Calculated properties

With DFT-r2SCAN, we obtain for ZnAlPSe (space group R3m) a mean atomic volume of 21.4 Å^3/atom.

With DFT (LDA), we obtain for Ga₂InP₂Sb (space group Cm, no. 8) a mean atomic volume of 24.3 Å^3/atom.

With HSE12+SOC, we obtain for intermetallic Pd₂AuZn (space group Cmmm, no. 65) a mean atomic volume of 15.1 Å^3/atom.

With DFT-r2SCAN, we obtain for NiCuGa2 (space group I-4m2) a mean atomic volume of 12.5 Å^3/atom.

Calculations on HfTaSi2 (space group P4/mmm) with PET-OMat-S (machine-learned potential) yield a mean atomic volume of 16.4 Å^3/atom.

With SOGGA, we obtain for intermetallic HfTiTaSn (space group P4mm, no. 99) a mean atomic volume of 18.8 Å^3/atom.

Calculations on intermetallic HfNb (space group Fd3̄m, no. 227) with AM05 yield a mean atomic volume of 19.3 Å^3/atom.

With HSE03, we obtain for intermetallic YScSn₂ (space group Pm, no. 6) a mean atomic volume of 25.7 Å^3/atom.

Calculations on Pd2InGa (space group P4/mmm) with DFT (LDA) yield a mean atomic volume of 15.3 Å^3/atom.

With DFT-PBEsol, we obtain for SrZrSb (space group I4/mmm) a mean atomic volume of 28.4 Å^3/atom.

Calculations on intermetallic TiPtNi₂ (space group P4/mmm, no. 123) with SOGGA yield a mean atomic volume of 12.4 Å^3/atom.

Calculations on Ga₂In₂STe₂Se (space group Pm, no. 6) with rVV10 yield a mean atomic volume of 30.5 Å^3/atom.

With DFT-r2SCAN, we obtain for the cadmium mercury zinc sulfide Cd₃Hg₂Zn₂S₇ (space group R3m, no. 160) a mean atomic volume of 23.8 Å^3/atom.

With DFT-r2SCAN, we obtain for intermetallic RuNiCuAl₂ (space group I4mm, no. 107) a mean atomic volume of 12.4 Å^3/atom.

Calculations on ThNF (space group R3̄m, no. 166) (biaxially strained by +1.5% in the (0001) plane) with DFT-HSE06 yield a mean atomic volume of 15.9 Å^3/atom.

With DFT-HSE06, we obtain for Ta2Ni (space group I4/mmm) a mean atomic volume of 15.4 Å^3/atom. Experiment gives Ta2Ni (I4/mcm) a volume of 15.69 Å³/atom (diffraction).

Calculations on intermetallic CrRh₂Pt (space group C2/m, no. 12) with SevenNet-0 (machine-learned potential) yield a mean atomic volume of 14.2 Å^3/atom.

Calculations on the zirconium oxide ZrO₂ (space group Pnma, no. 62) with rigid-ion Morse (force field) (remark: doubtful: it relaxed to a cell whose proportions differ from the given one's by over 8%) yield a mean atomic volume of 11.0 Å^3/atom. Experiment gives ZrO2 (P21/c) a volume of 11.88 Å³/atom (diffraction).

Calculations on Y3LuB4 (space group Cm) with MS-B86bl yield a mean atomic volume of 18.0 Å^3/atom.

Calculations on Na2TiCrS4 (space group P2/m) with DFT-PBEsol (remark: doubtful) yield a mean atomic volume of 17.4 Å^3/atom.

Calculations on the barium iridium zinc nitride Ba₂IrZnN (space group P4/mmm, no. 123) (under uniaxial strain of +1% in the [110] direction) with r²SCAN+SOC yield a mean atomic volume of 25.5 Å^3/atom.

Calculations on the zirconium titanium oxide Zr₄Ti₂O₃ (space group C2/m, no. 12) with DFT-HSE06 yield a mean atomic volume of 14.6 Å^3/atom.

With MS-PBEl, we obtain for intermetallic BaSr₂CaPt (space group P4/mmm, no. 123) a mean atomic volume of 44.5 Å^3/atom.

With DFT-r2SCAN, we obtain for Al₃GaPAs₃ (space group Cm, no. 8) (biaxially strained by -1% in the (010) plane) a mean atomic volume of 21.9 Å^3/atom.

With DFT-r2SCAN, we obtain for Zn₄MgS₃Te₂ (space group Imm2, no. 44) (under uniaxial strain of +2% in the [100] direction) a mean atomic volume of 23.9 Å^3/atom.

With DFT-r2SCAN, we obtain for the silver tantalum selenide AgTaSe₃ (space group Cmcm, no. 63) a mean atomic volume of 21.4 Å^3/atom.

With DFT-HSE06, we obtain for intermetallic Ni₃AuSn₂ (space group P3̄m1, no. 164) a mean atomic volume of 14.7 Å^3/atom.

With r²SCAN+D3(BJ), we obtain for intermetallic Zn₄In₃HgAl₄ (space group I4mm, no. 107) a mean atomic volume of 18.4 Å^3/atom.

Calculations on intermetallic TaFe₂In (space group Fm3̄m, no. 225) with DFT-PBEsol yield a mean atomic volume of 13.8 Å^3/atom.

With DFT-r2SCAN, we obtain for the calcium platinum indium nitride Ca₂PtInN (space group P4/mmm, no. 123) a mean atomic volume of 20.2 Å^3/atom.

With r²SCAN+rVV10, we obtain for intermetallic Sc₂PdAg (space group P4/mmm, no. 123) a mean atomic volume of 18.8 Å^3/atom.

Calculations on VHfS₂Se₂ (space group P2/m, no. 10) with HSE06+D3(BJ) yield a mean atomic volume of 20.2 Å^3/atom.